Computed values

- Pb1 S3 Se1 Sn2 Zn1 in Cm: HSE06 calculated E_gap 0.36 eV
- Bi1 Cu1 In2 in R3m, -1.2% (0001) biaxial strain: r2SCAN density of states within about 0.2 eV of the Fermi energy 0.417 states/eV per atom, average Fermi velocity 9.243 10⁵ m/s, average in-plane stress (tensile positive) -0.794 GPa
- Al2 As3 B4 P1 Sb2 in Cm, uniaxially strained by +3% along [010], zero transverse strain: r2SCAN CBM effective mass 0.15 m_e
- Mo1 O6 Sr3 in P21/c: PBEsol volume per atom 14.4 A^3/atom
- Ba2AgCuTe2F2 in P-4m2: PBEsol CBM effective mass 0.33 m_e
- Ge2 Mn1 Ni1 Sr1 in C2: r2SCAN+rVV10 density of states within about 0.4 eV of the Fermi energy 0.528 states/eV per atom, spin polarization P close to the Fermi level -4.96 %, largest local magnetic moment (spin contribution) 3.930 μ_B, total energy with respect to the I-4m2-ordered phase 22.38 meV per atom
- Cr3 Ge2 V3 in Pmm2: PET-OMat-S (machine-learned potential) (remark: without LO-TO splitting) ω_max(Γ) 321 cm⁻¹
- O4 Ti1 V1 in Pmc21: r2SCAN heat of formation -2.91 eV per atom
- Co3 Hf2 Mn1 in P63/mmc: HSE06 (remark: not the ground state) net spin moment 1.01 μB/atom
- Bi1 In1 La1 Se4 Tl1 in P2/m: r2SCAN0 calculated direct gap Eg,dir 2.331 eV
- Bi2 Ga1 S6 Sb1 in R3m: TPSSh calculated E_gap 1.17 eV
- Pt4 Rh3 in Immm, ε_[001] = +1.2%, uniaxial: PBEsol volume per atom 14.4 A^3/atom
- Cu1 Fe1 Hf2 in P4/mmm: MACE-MPA-0 (machine-learned potential) (remark: without LO-TO splitting) ω_max(Γ) 138 cm⁻¹
- Al2 Se5 in C2/m, P = 3 GPa: rVV10 calculated E_gap 1.13 eV
- Cr5 O12 Y3 in Ia-3d: PBEsol single-crystal elastic constant C44 38.52 GPa, largest local magnetic moment (spin contribution) 2.613 μ_B, ν_VRH 0.426, longitudinal sound velocity vl (polycrystalline) 6.124 km/s, polycrystalline shear wave velocity 2.198 km/s, ΘD (elastic) 329.1 K
- Cd1 In1 Sb1 in R3m: PET-OMAD-S (machine-learned potential) heat of formation 0.04 eV per atom
- As2 P1 Ta2 in Cm: rMS-RPBEl calculated E_gap 0.00 eV
- Mo3 Ni2 W3 in P4mm: r2SCAN bulk modulus K 272 GPa
- PtAgRu6 in P2/m: PBEsol (remark: without LO-TO splitting) ω_max(Γ) 249 cm⁻¹
- Hf5CN4 in R-3m: LDA density of states within about 0.2 eV of the Fermi energy 0.294 states/eV per atom
- Ba1 Bi1 Hg1 Na1 in F-43m, +1.5% (111) biaxial strain: MS2 (remark: doubtful) CBM effective mass 0.39 m_e
- ScPO4 (scandium phosphate) in Cmcm: SevenNet-l3i5+D3(BJ) (machine-learned potential) volume per atom 11.9 A^3/atom [experimental value: ScPO4 (I41/amd): volume 10.50 Å³/atom (diffraction)]
- VSe (vanadium monoselenide) in P63/mmc, +2.4% biaxial strain in (10-10), no Poisson relaxation: PBEsol (remark: not the ground state) calculated E_gap 0.00 eV
- Si2H2Cl4 in P21/c: HISS calculated E_gap 6.44 eV
- Zr2Ag2ZnF14 in C2/m: PBEsol heat of formation -2.70 eV per atom
- Ag2AlFeCl6I2 in P1, spins ferromagnetic: r2SCAN heat of formation -1.04 eV per atom
- Co2 Ni1 Si2 in R3m: PBEsol heat of formation -0.51 eV per atom
- Ag2 Al1 Ga1 S1 Se3 in P1: PBEsol heat of formation -0.53 eV per atom
- MgSc2GeN4 in I-42m: HSE06 volume per atom 13.2 A^3/atom
- Cd2 Pb4 S1 Se4 Te1 in C2, -0.8% (100) biaxial strain: M06-SX calculated E_gap 0.84 eV
- Co8 Nb1 W1 in P4/m: MACE-MPA-0 (machine-learned potential) shear modulus (VRH average) 108.3 GPa, aggregate Young's modulus Y (VRH) 279.8 GPa, single-crystal elastic constant C11 352.6 GPa, single-crystal elastic constant C12 154.7 GPa, single-crystal elastic constant C13 174.0 GPa, single-crystal elastic constant C33 306.5 GPa
- In3Ga4AlSb8 in Pm: TASK median optical excitation energy 3.861 eV